{"compound": "monoclinic Hg3CdO4", "space_group": "Pm", "system": "(010)-plane biaxial strain: -2%", "method": "optB86b-vdW", "energy relative to the unstrained cell [meV/atom]": 6.423, "mean in-plane stress, positive in tension [GPa]": -3.366}
{"compound": "HfO2", "space_group": "P42/nmc", "system": "at 7.5 GPa", "method": "r2SCAN", "calculated band gap [eV]": 5.26, "expt.": "HfO2 (monoclinic, P21/c) at ambient pressure: band gap 5.54 eV (single crystal, optical measurement quoted from earlier work)"}
{"compound": "orthorhombic Al2InAs3", "space_group": "Imm2", "method": "r2SCAN", "remark": "without LO-TO splitting", "top optical phonon [cm⁻¹]": 356}
{"compound": "orthorhombic Ca5SSe4", "space_group": "Immm", "method": "OFR2", "calculated smallest direct gap [eV]": 2.507}
{"compound": "tetragonal ZnMoNb2", "space_group": "P4/mmm", "system": "-0.75% uniaxial strain parallel to [110]", "method": "optB88-vdW", "volume [Å³ per atom]": 16.7}
{"compound": "B19 PdTi", "system": "(100)-plane biaxial strain: +1.2%", "method": "PET-MAD-S 1.6 (machine-learned potential)", "lowest optical phonon at the zone centre (negative if imaginary) [cm⁻¹]": 77.70}
{"compound": "monoclinic InCdTi10", "space_group": "C2/m", "method": "PET-OMat-S (machine-learned potential)", "bulk modulus [GPa]": 95}
{"compound": "orthorhombic ZnPtHf4", "space_group": "Cmmm", "method": "BLYP", "calculated band gap [eV]": 0.00}
{"compound": "MgBePH", "space_group": "P3m1", "method": "TASK", "mean electron mass [electron masses]": 0.36}
{"compound": "trigonal InCu2LaO4", "space_group": "P-3m1", "system": "(0001)-plane biaxial strain: -1.5%", "method": "OFR2", "volume [Å³ per atom]": 15.6}
{"compound": "orthorhombic B4PAs2Sb", "space_group": "Pmm2", "method": "PET-OMAD-S (machine-learned potential)", "volume [Å³ per atom]": 14.0}
{"compound": "tetragonal Sn2GaAlBa", "space_group": "I-4m2", "system": "in the BaMgGaSn2 lattice", "method": "PBEsol", "resistivity times mean free path, ρλ (along c) [10⁻¹⁶ Ω m²]": 19.05}
{"compound": "MgCdZnSe3", "space_group": "Cm", "method": "r2SCAN", "energy of formation [eV per atom]": -1.02}
{"compound": "tetragonal CuKO", "space_group": "I4/mmm", "system": "(001)-plane biaxial strain: -3%", "method": "PBEsol", "lowest optical phonon at the zone centre (negative if imaginary) [cm⁻¹]": 51.25}
{"compound": "rhombohedral ZnMg5Te3Se3", "space_group": "R3", "method": "OFR2", "volume [Å³ per atom]": 28.4}
{"compound": "tetragonal zinc selenogallate (ZnGa2Se4)", "space_group": "P-42m", "method": "PBEsol", "remark": "without LO-TO splitting", "top optical phonon [cm⁻¹]": 276, "expt.": "ZnGa2Se4 (alloy, I-42m): highest zone-centre phonon 265.3 cm⁻¹ (Raman)"}